{"compound": "CuAlSnSe4", "space_group": "Imma", "method": "r2SCAN", "atomic volume [Å^3/atom]": 22}
{"compound": "Mn4Rh4Ir3RuSi4", "space_group": "P-43m", "method": "SCAN+rVV10", "net magnetization [μB/atom]": 1.2}
{"compound": "Lu3Co2Zn", "space_group": "P4/mmm", "method": "r2SCAN", "B_0 [GPa]": 82}
{"compound": "BaSrNiSbO6", "space_group": "F-43m", "system": "+1% biaxial strain in the (001) plane", "method": "BLYP", "calculated bandgap energy [eV]": 0.0}
{"compound": "ordered CdPbS0.5SeTe0.5", "space_group": "Amm2", "method": "PET-OMat-S (machine-learned potential)", "remark": "without LO-TO splitting", "ω_max(Γ) [cm-1]": 173}
{"compound": "Nb4CoPtAl6", "space_group": "P-3m1", "system": "-2.4% biaxial strain in the (0001) plane, other dimensions held", "method": "PBEsol", "calculated bandgap energy [eV]": 0.0}
{"compound": "Co2PtIr2Al3", "space_group": "Pmm2", "method": "MS-PBEl", "density of states within about 0.2 eV of the Fermi energy [states/eV per atom]": 0.430, "spin polarization near the Fermi level [%]": -2.62, "maximum spin magnetic moment on a single atom [μ_B]": 1.375}
{"compound": "copper molybdate", "space_group": "C2/c", "method": "HSE06", "remark": "doubtful: it includes the strain energy of another functional's geometry", "E_f [eV/atom]": -1.5, "measured": "CuMoO4 (P-1): formation enthalpy = -225 kcal/mol, or -1.63 eV/atom (298 K)"}
{"compound": "Pu2Rh2In", "space_group": "P4/mbm", "method": "PBEsol", "calculated density [g/cm3]": 13.32, "mean nearest-neighbor separation [angstrom]": 2.780, "cell length a [angstrom]": 7.415, "cell parameter along the c axis [angstrom]": 3.667, "average of the 9 shortest interatomic distances from the Rh site [angstrom]": 2.867}
{"compound": "lanthanum scandate", "space_group": "P3m1", "method": "MACE-MPA-0 (machine-learned potential)", "atomic volume [Å^3/atom]": 14, "measured": "LaScO3 (Pnma): volume = 13.31 Å³/atom (diffraction)"}
{"compound": "RuPd4PtSi3", "space_group": "Amm2", "method": "HSE06", "atomic volume [Å^3/atom]": 14}
{"compound": "Mg2RuFeO6", "space_group": "R3", "system": "R3 order with 77% unlike pairs", "method": "r2SCAN", "remark": "doubtful", "maximum spin magnetic moment on a single atom [μ_B]": 4.034}
{"compound": "ordered Cs1.5Na1.5Bi", "space_group": "P3m1", "method": "HSE06", "cell length a [angstrom]": 5.697, "cell parameter along the c axis [angstrom]": 13.17, "calculated density [g/cm3]": 3.973, "mean nearest-neighbor separation [angstrom]": 3.504}
{"compound": "pseudobrookite magnesium dititanate", "system": "+5.4% shear strain between [010] and [100]", "method": "revTPSS", "calculated minimum direct energy gap [eV]": 2.948, "measured": "unstrained MgTi2O5 (pseudobrookite, Cmcm): band gap = 3.4 eV"}
{"compound": "C4H9NO4Se", "space_group": "Pc", "system": "+0.8% biaxial strain in the (001) plane", "method": "rVV10", "remark": "doubtful", "average electron effective mass [m_0]": 2.71}
{"compound": "Ba5Ga6", "space_group": "P-6m2", "system": "on the lattice of Ba5Al6", "method": "TPSS", "density of states within about 0.4 eV of the Fermi energy [states/eV per atom]": 0.630}
{"compound": "VMnAl2", "space_group": "P4/mmm", "method": "r2SCAN", "remark": "doubtful", "C33 [GPa]": 208.7, "C44 [GPa]": 124.6, "orbital moment of the most magnetic element [μ_B]": 0.017, "VRH Poisson's ratio": 0.220, "isotropic aggregate V_P [km/s]": 7.137, "transverse wave speed c_T in a polycrystalline solid [km/s]": 4.278}
{"compound": "NbZn2Co", "space_group": "P4/mmm", "method": "SevenNet-0 (machine-learned potential)", "C44 [GPa]": 43.33, "VRH Poisson's ratio": 0.407}
{"compound": "Sc2Ag2Cu2MgIn", "space_group": "P-4m2", "system": "on the lattice of Sc2Ag2Cu2InGa", "method": "PBEsol", "C33 [GPa]": 139.8, "C44 [GPa]": 69.02, "VRH Poisson's ratio": 0.337, "isotropic aggregate V_P [km/s]": 4.862, "transverse wave speed c_T in a polycrystalline solid [km/s]": 2.412, "Debye temperature (elastic) [K]": 316.6}
{"compound": "Sr6Pt2Au", "space_group": "P-31m", "system": "+2.4% biaxial strain in the (0001) plane", "method": "r2SCAN", "atomic volume [Å^3/atom]": 40}
{"compound": "TlTe2", "space_group": "C2/m", "method": "LDA", "density of states within about 0.2 eV of the Fermi energy [states/eV per atom]": 0.169}
{"compound": "CoPtAl2", "space_group": "P21", "system": "+0.75% uniaxial strain along [100]", "method": "r2SCAN", "net magnetization [μB/atom]": 0.3}
{"compound": "CuPS3", "space_group": "P42/mnm", "system": "at 1 GPa", "method": "GAM", "remark": "doubtful: the result may have an error that comes from the set-up or the analysis", "average electron effective mass [m_0]": 2.19}
{"compound": "ZrSi4C5", "space_group": "P3m1", "method": "r2SCAN", "atomic volume [Å^3/atom]": 11}